Simulation summary

Task: estimate the DFT (r2SCAN) result for Hf4CoNiAs2 (space group Pm).
Answer: Hf 5d orbital occupancy per atom 3.1, EF-referenced center of mass of the occupied Hf 5d partial DOS -2.41 eV, Co 3d orbital occupancy per atom 7.8, EF-referenced center of mass of the occupied Co 3d partial DOS -2.07 eV, Ni 3d orbital occupancy per atom 8.8 and EF-referenced center of mass of the occupied Ni 3d partial DOS -2.45 eV

In experiments on PdTe2 (P-3m1), the plasma energy is 4.5 eV (in the basal plane, 10 K, infrared reflectivity).
Task: estimate the r2SCAN+rVV10 result for palladium ditelluride (space group Pnma).
Answer: bare plasma frequency ωpl 3.84 eV, square root of the mean-square Fermi velocity 5.78 ×10⁵ m/s, ρ0 × λ 20.3 ×10⁻¹⁶ Ω m², minimum plasma frequency 3.57 eV, largest intraband plasma frequency 4.09 eV and ρλ along the most favorable axis 18.5 ×10⁻¹⁶ Ω m²

Task: estimate the DFT (r2SCAN) result for YZr2Si2 (space group P4/mbm).
Answer: absorption cross section per unit volume of a small sphere in water from 400 to 700 nm 14 μm²/μm³ and absorption cross section per unit volume of a small sphere in water from 700 to 1350 nm 6.1 μm²/μm³

Task: estimate the hybrid DFT (HSE06) result for Th2(BO4)(PO4) (space group P21/c).
Answer: theoretical smallest valence-to-conduction band separation at the same k-point 6.66 eV, theoretical SOC-corrected band gap 6.66 eV and theoretical min. direct gap (incl. SOC) 6.66 eV

Q: What does r2SCAN+rVV10 give for InV4Te8 (space group F-43m)?
A: The theoretical band gap in the semiconducting spin channel is 0.24 eV.

Task: estimate the hybrid DFT (HSE06) result for ZnCoTe3O8 (space group C2).
Answer: theoretical smallest valence-to-conduction band separation at the same k-point 4.10 eV and theoretical SOC-corrected band gap 4.09 eV

Task: estimate the r2SCAN+rVV10 result for Cs2ZnSiS4 (space group Fddd).
Answer: S quadrupolar coupling constant CQ (absolute value) 15.3 MHz and S NQR frequency ν_NQR (highest line) 8.51 MHz

Q: What does r2SCAN+U give for Ba4CoOs2O12 (space group R-3m)?
A: The saturation magnetization is 0.045 T and the degree of spin polarisation at the Fermi energy is -100 %.